Task: estimate the PBEsol result for cubic F$_{2}$Sr ((001)-plane biaxial strain: -3.6%).
Answer: average volume per atom 15.3 Å3/atom
When unstrained F2Sr (Fm-3m) is measured, the volume is 15.54 Å³/atom (diffraction).

Task: estimate the EAM (force field) result for AgAl6 (R-3).
Answer: average volume per atom 16.7 Å3/atom

Q: What does PET-OMat-S (machine-learned potential) give for VNbN2 (P-6m2)?
A: The average volume per atom is 9.9 Å3/atom.

Q: What does LDA give for IrO$_{2}$ (P4$_{2}$/mnm) (6 GPa)?
A: The average volume per atom is 10.1 Å3/atom.
In the lab, IrO2 (P42/mnm) at ambient pressure shows a volume of 10.68 Å³/atom (diffraction).

Task: estimate the PET-OMAD-S (machine-learned potential) result for FINa$_{2}$ (P4/mmm).
Answer: average volume per atom 25.3 Å3/atom

Task: estimate the PBEsol result for D022 Al$_{3}$Nb (-2% axial strain in the [110] direction).
Answer: average volume per atom 15.4 Å3/atom

Task: estimate the SCAN result for L12 AuCu$_{3}$ (Pm-3m) (4 GPa).
Answer: average volume per atom 12.5 Å3/atom
In experiments on AuCu3 (Pm-3m) at ambient pressure, the volume is 13.08 Å³/atom (diffraction).

Q: What does LAK give for TaMo3 (Cmmm)?
A: The average volume per atom is 16.9 Å3/atom.

Q: What does LDA+SOC give for beta-Sn (I4$_{1}$/amd) (3 GPa)?
A: The average volume per atom is 25.2 Å3/atom.
When Sn (I41/amd) at ambient pressure is measured, the volume is 27.05 Å³/atom (diffraction).

Q: What does LAK give for C15 Al$_{2}$Ca (Fd-3m)?
A: The average volume per atom is 21.1 Å3/atom.
In the lab, it shows a volume of 21.49 Å³/atom (diffraction).

Q: What does LDA give for CdHgTe$_{2}$ (P-4m2)?
A: The average volume per atom is 33.4 Å3/atom.

Q: What does MACE-MPA-0 (machine-learned potential) give for LaIr2Si2 (I4/mmm)?
A: The average volume per atom is 17.8 Å3/atom.
In experiments on it, the volume is 17.18 Å³/atom (diffraction).

Task: estimate the SCAN result for rock-salt BaSe ((001)-plane biaxial strain: -2%).
Answer: average volume per atom 35.6 Å3/atom
In experiments on unstrained BaSe (Fm-3m), the volume is 35.94 Å³/atom (diffraction).

Task: estimate the PET-OMat-S (machine-learned potential) result for CoTi$_{2}$ (Fm-3m).
Answer: average volume per atom 16.2 Å3/atom
Measurements on CoTi2 (Fd-3m) find a volume of 12.70 Å³/atom (diffraction).

Q: What does PBEsol give for LiPS$_{4}$Zn (I-4)?
A: The average volume per atom is 20.8 Å3/atom.
Experimentally, it has a volume of 20.96 Å³/atom (diffraction).

Task: estimate the MACE-MPA-0 (machine-learned potential) result for GeNNaO (R3m).
Answer: average volume per atom 20.6 Å3/atom